Simulation summary

Crystal; Symmetry; System; measured; Method; Remark; Result
hexagonal gallium(III) nitride; -; As_N–B_Ga pair; -; HSE06; -; "E_bind (positive if bound) for EF at midgap 0.96 eV; E_bind (positive if bound) for EF at the CBM 0.96 eV; E_bind (positive if bound) for neutral defects 0.96 eV"
(10-2) NbS2F2 surface; P-1; outermost layer a half layer of S, subsurface a half layer of S and F, from the bulk band edges; -; HSE06; -; ionisation energy 6.2 eV
half-Heusler VRuSb; F-43m; V vacancy, in the growth that favours it most; -; r2SCAN with HSE06 band edges; -; "formation energy E_f of the defect with charge +3 for a Fermi level at the top of the valence band 1.98 eV; formation energy E_f of the defect with charge +2 for a Fermi level at the top of the valence band 1.65 eV; formation energy E_f of the defect with charge +1 for a Fermi level at the top of the valence band 1.39 eV; formation energy E_f of the defect with charge 0 for a Fermi level at the top of the valence band 2.13 eV; formation energy E_f of the defect with charge -1 for a Fermi level at the top of the valence band 2.80 eV; formation energy E_f of the defect with charge -2 for a Fermi level at the top of the valence band 3.39 eV"
(111) TbCu4Au surface; F-43m; outermost layer Au, subsurface Cu and, on the other side, outermost layer 3 Cu, subsurface Tb; -; r2SCAN; -; "surface energy averaged over both terminations 1.52 J/m²; mean tensile surface stress averaged over in-plane directions 0.8 N/m"
(100) YScN2 surface; P4/mmm; outermost layer a half layer of YN, subsurface ScN; -; r2SCAN; -; "outward relaxation of surface Y atoms relative to the slab center -0.13 Å; outward relaxation of surface N atoms relative to the slab center -0.36 Å"
(20-1) Sr2Co(BO3)2 surface; C2/m; outermost layer O, subsurface B; -; r2SCAN+U; -; specific surface energy 1.0 J/m²
delta-AuSn; P63/mmc; dilute Mn solute; -; r2SCAN; "it replaces Sn; with a chemical potential of -0.26 eV for the replaced atom"; E_sol relative to the pure solute element -0.20 eV
Ba2LaTi3O9; Cmmm; -; -; r2SCAN+U; -; "μ0M 0.062 T; spin polarization at the Fermi level 95 %"
(10-11) MgNi6Si6 surface; P6/mmm; outermost layer a half layer of Mg, subsurface Si; -; r2SCAN; -; vacuum work function 4.5 eV
zircon-type ScVO4; I41/amd; (101) surface, ending in Sc over 2 O; -; r2SCAN; -; "occupied surface-state level above the bulk VBM 0.27 eV; scalar surface stress ½ Tr f (positive if tensile) 0.1 N/m"
BWO; Pca21; -; formation enthalpy -1441 kJ/mol (oxide-melt solution calorimetry); r2SCAN; -; formation energy per atom -1.8 eV atom⁻¹
AlGeP; P3m1; Si on P's site, site 1c at 2/3 1/3 0.41; -; HSE06; -; "(0/−1) acceptor level above the valence band 0.04 eV; (0/−1) acceptor level below the conduction band 1.25 eV"
(11-21) Y3Mg3AgAu2 surface; P-62m; outermost layer a half layer of MgAg, subsurface 2 Au; -; r2SCAN; -; vacuum work function 3.6 eV
palladium silicide; P-62m; isolated Ge solute atom; -; r2SCAN; "it replaces Si; with a chemical potential of -1.28 eV for the replaced atom"; E_sol relative to the pure solute element -0.91 eV
(101) Co2Si-type Pd2Sn surface; -; outermost layer Pd, subsurface Sn and 2 Pd; -; r2SCAN; -; scalar surface stress ½ Tr f (positive if tensile) 1.5 N/m
pyrite-type platinum diphosphide; -; Si_P center, growth conditions giving the lowest defect formation energy; -; r2SCAN with HSE06 band edges; -; formation energy with the Fermi level at midgap -0.01 eV